Simulation summary

CeRh3 (Pm-3m)
functional: PBEsol
net magnetization: 0.00 μB per atom

reedmergnerite (NaSi3BO8)
functional: LDA, Reuss's bound, as under hydrostatic pressure
incompressibility: 71 GPa
experiment: bulk modulus = 68.7 GPa (triclinic feldspar, B ordered in T1o, high-pressure powder X-ray diffraction)

AsSeI (P21/c, No. 14), geometry from r2SCAN plus rVV10 nonlocal correlation
functional: HISS
calculated band-gap energy: 2.33 eV

xenotime TbPO4
functional: PBE
static dielectric constant κ: 9.3
experiment: static permittivity = 8.5 (ceramic, microwave frequency)

Ti2Ga (P63/mmc, No. 194)
functional: r2SCAN0
net magnetization: 0.28 μB per atom

Mn3B4 (Immm)
functional: PBE
net magnetization: 0.30 μB per atom

FeGe2 (I4/mcm, No. 140)
functional: PBEsol
volume per atom: 13.7 Å3/atom

modified-fluorite RuO2
functional: MS2
spin magnetic moment of Ru: 0.32 μ_B

rocksalt TmTe (Fm-3m, No. 225), 4f electrons treated as valence
functional: r2SCAN0
TO(Γ) frequency: 105 1/cm
experiment: zone-centre TO phonon = 115 cm⁻¹ (IR reflectivity)

NbF5 (C2/m, No. 12)
functional: LDA
volume per atom: 12.8 Å3/atom
experiment: volume = 14.72 Å³/atom (diffraction)

CdSiO3 (P21/c)
functional: rVV10
calculated direct gap Eg^dir: 2.45 eV
experiment: band gap = 5.1 eV (powder, 10 K, synchrotron UV-VUV luminescence excitation edge)

cotunnite-type SnCl2
functional: PBE0
calculated direct gap Eg^dir: 4.76 eV
experiment: band gap = 3.9 eV (300 K, diffuse reflectance)

CeRu4P12 (Im-3)
functional: MS2
spin magnetic moment of Ce: 0.00 μ_B

berthierite (FeSb2S4)
functional: vdW-DF-cx
net magnetization: 0.00 μB per atom

Y5Si3 (P63/mcm)
functional: PBEsol
cell parameter a: 8.374 Å
cell parameter along the c axis: 6.288 Å
experiment: a = 8.41, c = 6.344 Å

La4Cu6MnS10 (P-1, No. 2)
functional: PBE
formation energy: -1.20 eV atom⁻¹